Ir$_{2}$ZnGe (Fm$\bar{3}$m, #225) by MACE-MPA-0 (machine-learned potential) → E$_{form}$ -0.17 eV/atom
Ti$_{3}$Se (Cmcm, #63) by LDA (VWN) → density of states N(E) averaged over approximately E$_{F}$ ± 0.2 eV 0.823 states/eV per atom
NaGaH4 (F-43m) by HSE06 hybrid DFT → cell volume per atom 14.0 A^3/atom; vs measured: NaGaH4 (Cmcm): volume 13.32 Å³/atom (diffraction)
La$_{2}$Fe$_{2}$Al$_{2}$C (C2/m, #12) by HSE06 hybrid DFT → theoretical energy gap 0.00 eV
hexagonal Ti$_{3}$Sn by GGA-PBEsol → lowest zone-center optical phonon frequency (negative if imaginary) 79.65 cm-1
Nb$_{2}$MoZn (P4/mmm, #123), -1.5% uniaxial strain along [110] by HSE06 hybrid DFT → lowest zone-center optical phonon frequency (negative if imaginary) 132.6 cm-1
Rb2H2Te (C2/c) by GGA-PBEsol → cell volume per atom 29.8 A^3/atom
Li4CaBi2 (R-3m) by PET-OMat-S+D3(BJ) (machine-learned potential) → G$_{H}$ 25.11 GPa, VRH-averaged elastic modulus E 59.10 GPa, C11 76.52 GPa, C12 10.92 GPa, C13 10.07 GPa, C33 60.77 GPa
RbPbTlBr$_{6}$ (P312, #149), +1.5% biaxial strain in the (11-20) plane by r²SCAN+rVV10 → cell volume per atom 38.8 A^3/atom
MgTiIrGa (F$\bar{4}$3m, #216) by PET-OMAD-S (machine-learned potential) → G$_{H}$ 44.59 GPa, VRH-averaged elastic modulus E 121.7 GPa, C11 167.6 GPa, C12 141.7 GPa, C44 95.23 GPa, ν (Hill average) 0.365
Sr$_{2}$RuZnO$_{6}$ (C2/m, #12) by HSE06 hybrid DFT → largest single-site spin moment (m$_{max}$) 1.166 Bohr magnetons
Al$_{2}$Te$_{2}$BrI (Cm, #8) by PBEsol+D3(BJ) (remark: doubtful: it includes the strain energy of another functional's geometry) → E$_{form}$ -0.67 eV/atom
Ca$_{2}$AgPtIn$_{4}$ (Amm2, #38) by r2SCAN meta-GGA → E$_{form}$ -0.62 eV/atom
ordered Mg$_{0.25}$Zn$_{0.75}$S (P$\bar{4}$3m, #215), -4.5% biaxial strain in the (001) plane by M06-HF → theoretical energy gap 8.45 eV; vs measured: Mg0.25Zn0.75S (alloy, P63mc): band gap 3.95 eV (film, 300 K, optical transmission)
AgLaF$_{4}$ (P4/mmm, #123) by r2SCAN meta-GGA → C33 92.37 GPa, C44 15.14 GPa, ν (Hill average) 0.353, longitudinal acoustic velocity (polycrystalline average) 4.363 km/s, v$_{t}$ (polycrystal) 2.079 km/s, Θ$_{D}$ (elastic) 277.1 K
Ir$_{3}$Li (P4/mmm, #123) by SevenNet-l3i5 (machine-learned potential) → cell volume per atom 14.1 A^3/atom; vs measured: Ir3Li (Imm2): volume 13.57 Å³/atom (diffraction)